DFT results

PET-OMAD-S (machine-learned potential) gives hcp Ag (P6₃/mmc, No. 194) (uniaxial strain ε = +1% along [0001]) a cell volume per atom of 17 A^3/atom. Experiment gives unstrained Ag (P63/mmc) a volume of 17.81 Å³/atom (diffraction).
PBEsol predicts that Cd₂Zn₂S₃Se (R3m, No. 160) (uniaxial strain ε = -1.5% along [0001]) has a cell volume per atom of 23 A^3/atom.
r2SCAN predicts that rocksalt SnS has a cell volume per atom of 24 A^3/atom. In the lab, it shows a volume of 24.39 Å³/atom (diffraction).
PBEsol predicts that RbNaLi₂O₂ (Pmn2₁, No. 31) has a cell volume per atom of 16 A^3/atom.
PET-MAD-S 1.6 (machine-learned potential) gives ordered Hf₀.₈Zr₀.₂N (I4/mmm, No. 139) (-1% equibiaxial strain in (001)) a cell volume per atom of 12 A^3/atom.
PET-OMat-S (machine-learned potential) gives β-Si₃N₄ (relaxed from P63) a cell volume per atom of 11 A^3/atom. In the lab, it shows a volume of 10.39 Å³/atom (150 K, diffraction).
vdW-DF-C09 gives TiS (P63/mmc) (-1.5% uniaxial strain along [11-20]) a cell volume per atom of 14 A^3/atom. In the lab, unstrained TiS (P63/mmc) shows a volume of 15.18 Å³/atom (diffraction).
LDA gives Si5C7 (Amm2) (at 0.5 GPa) a cell volume per atom of 12 A^3/atom.